Calculated properties

trigonal Al₂AsP (space group P3m1, trigonal), biaxial ε∥ = +3.6%, (0001) plane | PBE | a 4.106 Å | length of lattice vector c 6.413 Å | density 2.835 g/cc | mean NN distance 2.441 Å | d_min(Al–first shell) 2.399 Å | longest Al bond length in the first coordination shell 2.507 Å
trigonal AlBN₂ (space group P3m1, trigonal) | PET-MAD-S 1.6 (machine-learned potential) (remark: doubtful: it includes the strain energy of another functional's geometry) | E_form -0.70 eV atom⁻¹
Cs2AgBiBr6 (space group Fm-3m), -2.4% biaxial strain in the (001) plane | HSE06 | theoretical energy gap 1.85 eV; vs lab value: unstrained Cs2AgBiBr6 (double perovskite, Fm-3m): band gap = 1.9 eV
orthorhombic CdCsSe₃Y (space group Cmcm, orthorhombic) | PET-OMAD-S (machine-learned potential) | V/N 30.5 Å3/atom; vs lab value: volume = 30.91 Å³/atom (153 K, diffraction)